Calculations on NaAgClI [P4/mmm] with PET-MAD-S 1.6 (machine-learned potential) yield a modulus of rigidity (Hill average) of 12.39 GPa, a VRH Young's modulus of 32.74 GPa, an elastic modulus C11 of 57.35 GPa, an elastic modulus C12 of 30.83 GPa, an elastic modulus C13 of 14.24 GPa and an elastic modulus C33 of 46.98 GPa.
Calculations on orthorhombic intermetallic Ni₂AuIn₃ [#65] (+1% uniaxial strain along [010]) with DFT-PBE yield a density of states within about 0.2 eV of the Fermi energy of 0.528 states/eV per atom, an energy difference ΔE with respect to the unstrained lattice of 0.436 meV/atom and a uniaxial stress (tension positive) of 0.937 GPa.
Calculations on orthorhombic Cd1 Se2 Sn1 Te2 Zn2 [#35] with SevenNet-0+D3(BJ) (machine-learned potential) (remark: doubtful: it relaxed to a cell whose proportions differ from the given one's by over 8%) yield a modulus of rigidity (Hill average) of 3.81 GPa, a VRH Young's modulus of 10.97 GPa, a Poisson's ratio νH in the Hill approximation of 0.441, a longitudinal sound velocity vl (polycrystalline) of 2.564 km s⁻¹, a polycrystalline transverse sound velocity of 0.834 km s⁻¹ and a Debye temperature from elastic constants of 91.56 K.
With DFT-PBE, we obtain for orthorhombic titanium vanadium germanide TiVGe₄ [#22] a formation energy of -0.3 eV/atom.
With SevenNet-l3i5 (machine-learned potential), we obtain for tetragonal intermetallic Fe₂Ni₃Ag₃ [#99] a frequency of the lowest Γ-point optical mode (negative values denote imaginary frequencies) of -34.60 cm-1.
Calculations on hexagonal scandium gallium oxide ScGaO₃ [#194] (+1% biaxial strain in the (0001) plane) with DFT-PBEsol yield an electron band mass of 0.37 m_0.
Calculations on tetragonal yttrium indium aluminum nitride YIn₂AlN₄ [#139] (at 2 GPa) with MACE-MPA-0+D3(BJ) (machine-learned potential) yield a frequency of the lowest Γ-point optical mode (negative values denote imaginary frequencies) of -323.4 cm-1.
With DFT-PBE, we obtain for TiSiC2 [P3m1] a formation energy of -0.1 eV/atom.
With DFT-PBEsol, we obtain for rhombohedral intermetallic RhCo [#166] (at 3 GPa) a density of states within about 0.2 eV of the Fermi energy of 1.495 states/eV per atom, a mean Fermi velocity ⟨vF⟩ of 3.632 10⁵ m/s, a spin polarization near the Fermi level of -17.26 % and a largest local spin magnetic moment μ_spin of 1.770 Bohr magnetons.
Calculations on cubic intermetallic FePtNi₆ [#225] (-4.5% uniaxial strain along [111], other dimensions held) with DFT-PBEsol yield a total magnetic moment per atom of 0.9 μ_B/atom.
Calculations on trigonal Cu6 Se5 Te1 [#156] (-2% biaxial strain in the (0001) plane) with PET-MAD-S 1.6 (machine-learned potential) yield an energy difference ΔE with respect to the unstrained lattice of 6.752 meV/atom and a ⟨σ∥⟩ (tension positive) of -2.667 GPa.
Calculations on gamma-TiCu (at 6 GPa) with DFT (r2SCAN) yield a V/N of 14 A^3/atom. Experimentally, TiCu (P4/nmm) at ambient pressure has a volume of 14.22 Å³/atom (diffraction).
Calculations on fluorite CeO₂ (+1% biaxial strain in the (111) plane) with LAK yield an energy difference ΔE with respect to the unstrained lattice of 1.397 meV/atom and a ⟨σ∥⟩ (tension positive) of 1.960 GPa.
With bond-order (force field), we obtain for wurtzite ZnTe [#186] (-2% uniaxial strain along [0001]) (remark: without LO-TO splitting) a highest Γ-point phonon frequency of 244 cm-1. Measurements on unstrained ZnTe (zinc blende, F-43m) find a highest zone-centre phonon of 177 cm⁻¹ (single crystal, 300 K, off-resonance Raman).
Calculations on hexagonal intermetallic Co₃Au₃Sn₂ [#187] with DFT (LDA) yield a calculated band gap of 0.0 eV.
Calculations on orthorhombic thorium molybdenum boride ThMoB₄ [#65] with DFT-PBEsol yield a Debye temperature from elastic constants of 678.3 K.
With DFT-PBEsol, we obtain for rhombohedral strontium aluminum tin oxide SrAl₂SnO₆ [#146] (remark: doubtful) a directional harmonic mean hole mass ⟨1/mh*⟩⁻¹ of 2.286 m_0.
With DFT (r2SCAN), we obtain for tetragonal rubidium scandium titanium oxide RbScTi₂O₆ [#121] a lattice parameter a of 5.380 Å, a cell parameter along the c axis of 7.853 Å, a ρ of 4.707 g/cm3, a mean nearest-neighbor separation of 2.066 Å, a minimum first-shell coordination distance d_min of O of 1.963 Å and a longest O bond length in the first coordination shell of 2.158 Å.
With DFT (LDA), we obtain for orthorhombic Ge1 Mo1 Si3 Zr1 [#38] (-1.5% uniaxial strain along [100]) a density of states within about 0.2 eV of the Fermi energy of 0.398 states/eV per atom.
Calculations on ScAlN2 [R-3m] with DFT-PBE yield a bulk modulus of 218 GPa.
Calculations on tetragonal indium aluminum phosphide InAlP₂ [#115] (+1.6% biaxial strain in the (001) plane) with DFT-PBE yield a frequency of the lowest Γ-point optical mode (negative values denote imaginary frequencies) of 103.8 cm-1.
With DFT-PBEsol, we obtain for cubic intermetallic AgCu₂Al [#216] (at 3 GPa) a V/N of 13 A^3/atom.
With DFT-PBE, we obtain for tetragonal cadmium magnesium selenide Cd₂MgSe₃ [#119] a calculated Eg (direct) of 1.088 eV.
With optB88-vdW, we obtain for Ge5SiN8 [I-4] (-4.5% biaxial strain in the (100) plane) a calculated Eg (direct) of 2.467 eV.
With PET-OMat-S (machine-learned potential), we obtain for nickeline (NiAs) [#194] (at 10 GPa) a frequency of the lowest Γ-point optical mode (negative values denote imaginary frequencies) of 150.6 cm-1.
Calculations on orthorhombic Ge1 O4 Ti1 [#47] (+2% uniaxial strain along [100], other dimensions held) with DFT-PBE yield a directional harmonic mean hole mass ⟨1/mh*⟩⁻¹ of 1.749 m_0, an energy difference ΔE with respect to the unstrained lattice of 5.636 meV/atom and a uniaxial stress (tension positive) of 8.973 GPa.
With DFT-PBE, we obtain for orthorhombic platinum nickel silicide PtNi₃Si₄ [#26] a longest Ni bond length in the first coordination shell of 2.816 Å.
Calculations on monoclinic calcium cadmium zinc oxide Ca₂CdZnO₄ [#8] with MACE-MPA-0 (machine-learned potential) yield a V/N of 16 A^3/atom.
With DFT-PBEsol, we obtain for orthorhombic molybdenum iron nickel phosphide MoFeNi₂P₂ [#38] a total magnetic moment per atom of 0.3 μ_B/atom.
With SevenNet-l3i5 (machine-learned potential), we obtain for As [Pm-3m] a modulus of rigidity (Hill average) of 43.59 GPa, a VRH Young's modulus of 111.2 GPa, an elastic modulus C11 of 223.7 GPa, an elastic modulus C12 of 12.31 GPa, an elastic modulus C44 of 21.74 GPa and a Poisson's ratio νH in the Hill approximation of 0.276. As measured, As (R-3m) has a Young's modulus of 39 GPa.
Calculations on tetragonal copper tin oxide CuSn₃O₄ [#99] with r²SCAN+rVV10 yield a lattice parameter a of 3.802 Å, a cell parameter along the c axis of 8.997 Å, a ρ of 6.174 g/cm3, a mean nearest-neighbor separation of 2.114 Å, a minimum first-shell coordination distance d_min of Cu of 1.935 Å and a longest Cu bond length in the first coordination shell of 1.935 Å.
With DFT-PBEsol, we obtain for rhombohedral In5 P4 Sb1 [#160] (-3% biaxial strain in the (0001) plane) a strain perpendicular to the (0001) plane of 2.085 %.